formula & symmetry & system & functional & remark & result & lab value \\
\hline
MgZnSe2 & Pmn21 & bands: hse06, direction: fastest, kelvin: 300, field: 100, length: 50, height: 0.17 & ensemble Monte Carlo (on r2SCAN's valleys corrected by HSE06, with an input set by hand) & with an input chosen by hand & electron mobility along the field by Monte Carlo 530 cm²/(V s) & - \\
Zr$_8$O$_2$N$_3$ & C2/m, #12 & - & r2SCAN & - & phonon-limited resistivity at 300 K along the best direction in r2SCAN 59.43 μΩ cm & - \\
HgBeTe2 & I-42d, no. 122 & - & strained cells' levels (r2SCAN, without spin-orbit coupling) & - & holes' deformation potential 1.9 eV & - \\
Hf$_6$N (hafnium nitride) & P$\bar{3}$1m, #162 & (11$\bar{2}$1)-oriented surface & r2SCAN & - & surface energy 2.1 J/m2 & - \\
Zr2Cu & I4/mmm & (213) surface & r2SCAN & - & work function 3.6 eV & - \\
Ti-Rh compound Ti$_4$Rh$_3$ & I4/mmm, #139 & - & r2SCAN & - & net moment 0.0 μB/atom & - \\
delafossite CuCrO$_2$ & - & - & r2SCAN+U & - & bulk modulus 170 GPa & bulk modulus 156.7 GPa (powder, high-pressure X-ray diffraction) \\
Li$_8$Fe$_4$O$_{11}$ (lithium iron oxide) & P1, #1 & - & r2SCAN+U+rVV10 & - & density 3.62 g/cm³; energy above competing phases 33 meV/atom & - \\
GeCl & R-3m & - & r2SCAN+D4 & - & volume 28 Å³/atom & - \\
BeCdSi$_2$P$_4$ & I$\bar{4}$, #82 & - & HSE06 & - & net moment 0.0 μB/atom & - \\
LuRu2Si2 & I4/mmm & - & r2SCAN & - & density 8.92 g/cm³; energy above competing phases -116 meV/atom; cohesive energy 6.17 eV/atom; states at Fermi level 0.44 per eV per atom & - \\
BaYAgTe$_3$ (barium yttrium silver telluride) & Cmcm, #63 & - & r2SCAN & - & lattice thermal conductivity in its best direction at 300 K by the Boltzmann equation in r2SCAN 1.71 W/(m K); share of the lattice thermal conductivity in r2SCAN at 300 K that is left in grains of 50 nm 67.9 % & - \\
FeCo$_2$B (iron cobalt boride) & Pnma, #62 & - & r2SCAN & - & density 8.05 g/cm³; energy above competing phases 74 meV/atom; cohesive energy 5.26 eV/atom; states at Fermi level 0.59 per eV per atom & - \\
MgTi$_4$N$_5$ (magnesium titanium nitride) & C2/m, #12 & - & r2SCAN & - & resistivity at 300 K of a square wire 8 nm wide in r2SCAN 43.0 μΩ cm & - \\
Tb$_2$TiO$_5$ (terbium titanium oxide) & Pnma, #62 & - & r2SCANh & 4f moments left out & net moment 0.0 μB/atom & - \\
Cd$_3$O$_2$S & Cc, #9 & - & r2SCAN & - & shear modulus 16 GPa; Young's modulus 45 GPa & - \\